Computed values

SnSi3 (P3m1) | PBEsol | elastic constant C44 35.93 GPa
MgZn5STe5 (P3m1) | PET-MAD-S 1.6 (machine-learned potential) | elastic constant C44 17.48 GPa | Poisson's ratio (Hill average) 0.299 | longitudinal speed of sound in a polycrystal 3.871 km/s | transverse speed of sound in a polycrystal 2.072 km/s | elastic Debye temperature 227.6 K
NaBiO3 (R3c) | MACE-MPA-0+D3(BJ) (machine-learned potential) | elastic constant C44 50.87 GPa | Poisson's ratio (Hill average) 0.300 | longitudinal speed of sound in a polycrystal 4.815 km/s | transverse speed of sound in a polycrystal 2.572 km/s | elastic Debye temperature 359.9 K
Mg2PBr (R-3m) | MACE-MPA-0 (machine-learned potential) | elastic constant C44 10.43 GPa
In2PAs (R-3m) | MACE-MPA-0 (machine-learned potential) | elastic constant C44 37.04 GPa | Poisson's ratio (Hill average) 0.312 | longitudinal speed of sound in a polycrystal 4.207 km/s | transverse speed of sound in a polycrystal 2.201 km/s | elastic Debye temperature 260.7 K
Sc2GaAlO6 (P-6m2) | SevenNet-l3i5 (machine-learned potential) | elastic constant C44 112.6 GPa | Poisson's ratio (Hill average) 0.301 | longitudinal speed of sound in a polycrystal 8.376 km/s | transverse speed of sound in a polycrystal 4.473 km/s | elastic Debye temperature 669.5 K
Zn3TeO6 (R3) | MACE-MPA-0 (machine-learned potential) | elastic constant C44 27.02 GPa | Poisson's ratio (Hill average) 0.377 | longitudinal speed of sound in a polycrystal 5.603 km/s | transverse speed of sound in a polycrystal 2.490 km/s | elastic Debye temperature 373.5 K
trigonal Te (P3121) | PET-MAD-S 1.6+D3(BJ) (machine-learned potential) | elastic constant C44 27.71 GPa | Poisson's ratio (Hill average) 0.310 [expt.: C44 30.9 GPa (at room temperature, on a single crystal), Poisson's ratio 0.33 (hexagonal)]
wurtzite SnC (P63mc) | PET-OMat-S (machine-learned potential) | elastic constant C44 79.31 GPa
L12 Pt3Mn | PBE | elastic constant C44 115.1 GPa | largest spin moment on one atom 3.807 μB | Drude plasma energy (mean over directions) 6.008 eV | resistivity times mean free path, ρλ (mean over directions) 7.617 10⁻¹⁶ Ω m² | Poisson's ratio (Hill average) 0.314 | longitudinal speed of sound in a polycrystal 4.398 km/s [expt.: ordered moment 3.6 μB (for Mn, 77 K, neutron diffraction with magnetization)]
In2NP (P3m1) | MACE-MPA-0 (machine-learned potential) | elastic constant C44 21.49 GPa | Poisson's ratio (Hill average) 0.344 | Vickers hardness (empirical estimate) 4.351 GPa | longitudinal speed of sound in a polycrystal 4.675 km/s | transverse speed of sound in a polycrystal 2.282 km/s | elastic Debye temperature 278.4 K
InGaSb2 (P3m1) | PET-MAD-S 1.6 (machine-learned potential) | elastic constant C44 20.04 GPa | Poisson's ratio (Hill average) 0.267 | Vickers hardness (empirical estimate) 3.695 GPa | longitudinal speed of sound in a polycrystal 3.724 km/s | transverse speed of sound in a polycrystal 2.099 km/s | elastic Debye temperature 219.0 K
face-centered cubic Cu | PBE | elastic constant C44 77.67 GPa | Poisson's ratio (Hill average) 0.338 | longitudinal speed of sound in a polycrystal 4.828 km/s | transverse speed of sound in a polycrystal 2.390 km/s | elastic Debye temperature 348.8 K [expt.: C44 75.3 GPa (cubic, single crystal, 298 K, adiabatic), Poisson's ratio 0.35 (fcc, 293 K), longitudinal speed of sound 4620 m/s (mode not stated in source), transverse speed of sound 2325 m/s (293 K), Debye temperature 315 K (3-layer polytype, calorimetric, fitted where Cm = half of 3R)]
CsYCr2O6 (P4/mmm) | PET-OMat-S (machine-learned potential) | elastic constant C44 73.41 GPa
B1 HfN | LDA | elastic constant C44 130.8 GPa | Poisson's ratio (Hill average) 0.256 | longitudinal speed of sound in a polycrystal 6.199 km/s | transverse speed of sound in a polycrystal 3.553 km/s | elastic Debye temperature 526.5 K [expt.: C44 150 GPa (rock salt), Poisson's ratio 0.25 (cubic), Debye temperature 421 K (B1, calorimetric, computed per mole of metal atoms only, low-temperature specific heat)]
B2 ScAg (Pm-3m) | rev-vdW-DF2 | elastic constant C44 45.59 GPa | Poisson's ratio (Hill average) 0.343 | longitudinal speed of sound in a polycrystal 4.438 km/s | transverse speed of sound in a polycrystal 2.172 km/s | elastic Debye temperature 268.1 K
LaRh2InSb (I4mm) | MACE-MPA-0 (machine-learned potential) | elastic constant C44 22.50 GPa | Poisson's ratio (Hill average) 0.370 | longitudinal speed of sound in a polycrystal 3.512 km/s | transverse speed of sound in a polycrystal 1.596 km/s | elastic Debye temperature 189.4 K
Mg2GeSiO6 (R3) | MACE-MPA-0 (machine-learned potential) | elastic constant C44 85.17 GPa | Poisson's ratio (Hill average) 0.250 | longitudinal speed of sound in a polycrystal 8.613 km/s | transverse speed of sound in a polycrystal 4.975 km/s | elastic Debye temperature 775.0 K
TiMo3Fe8 (P3m1) | EAM (force field) | elastic constant C44 73.77 GPa
fcc Au | SCAN | elastic constant C44 19.78 GPa [expt.: C44 42 GPa (fcc, 298 K)]
Fe2PtPd (I4/mmm) | PET-OMat-S (machine-learned potential) | elastic constant C44 169.9 GPa | Poisson's ratio (Hill average) -0.095 | longitudinal speed of sound in a polycrystal 4.205 km/s | transverse speed of sound in a polycrystal 3.100 km/s | elastic Debye temperature 422.2 K
Fe2CoAl (P4/mmm) | PET-OMat-S (machine-learned potential) | elastic constant C44 96.82 GPa | Poisson's ratio (Hill average) 0.384
HfMoN2 (P3m1) | MACE-MPA-0 (machine-learned potential) | elastic constant C44 121.8 GPa | Poisson's ratio (Hill average) 0.308 | longitudinal speed of sound in a polycrystal 6.213 km/s | transverse speed of sound in a polycrystal 3.271 km/s | elastic Debye temperature 487.0 K
RuCo2Si6 (I4/mmm) | PET-OMat-S (machine-learned potential) | elastic constant C44 81.17 GPa | Poisson's ratio (Hill average) 0.337 | longitudinal speed of sound in a polycrystal 6.705 km/s | transverse speed of sound in a polycrystal 3.321 km/s | elastic Debye temperature 464.3 K
CdZn4S5 (R3m) | PET-MAD-S 1.6 (machine-learned potential) | elastic constant C44 22.87 GPa
In2Ga3AlAs6 (P3m1) | PBEsol | elastic constant C44 27.47 GPa | Poisson's ratio (Hill average) 0.274 | Vickers hardness (empirical estimate) 5.023 GPa | longitudinal speed of sound in a polycrystal 4.546 km/s | transverse speed of sound in a polycrystal 2.537 km/s | elastic Debye temperature 289.5 K
wurtzite GaSb (P63mc) | PBE (remark: doubtful) | elastic constant C44 23.42 GPa | Poisson's ratio (Hill average) 0.247 | Vickers hardness (empirical estimate) 4.127 GPa | longitudinal speed of sound in a polycrystal 3.917 km/s | transverse speed of sound in a polycrystal 2.272 km/s | elastic Debye temperature 241.5 K [expt.: GaSb (F-43m): Knoop hardness 448 kgf/mm² (single crystal), longitudinal speed of sound 4.26 km/s (298 K), transverse speed of sound 2.52 km/s, Debye temperature 265 K; GaSb (zincblende, F-43m): Poisson's ratio 0.31]
Ni4GeSi3 (R3) | MACE-MPA-0 (machine-learned potential) | elastic constant C44 47.75 GPa | Poisson's ratio (Hill average) 0.357 | longitudinal speed of sound in a polycrystal 5.962 km/s | transverse speed of sound in a polycrystal 2.813 km/s | elastic Debye temperature 415.7 K
TiNbN2 (P321) | MACE-MPA-0 (machine-learned potential) | elastic constant C44 94.17 GPa
FePtPd3Ni3 (P-4m2) | SevenNet-0 (machine-learned potential) | elastic constant C44 68.47 GPa
GaScO3 (R3) | PET-MAD-S 1.6 (machine-learned potential) | elastic constant C44 58.47 GPa
Mg3SSeTe (P3m1) | SevenNet-0 (machine-learned potential) | elastic constant C44 14.60 GPa | Poisson's ratio (Hill average) 0.320 | longitudinal speed of sound in a polycrystal 4.652 km/s | transverse speed of sound in a polycrystal 2.396 km/s | elastic Debye temperature 263.4 K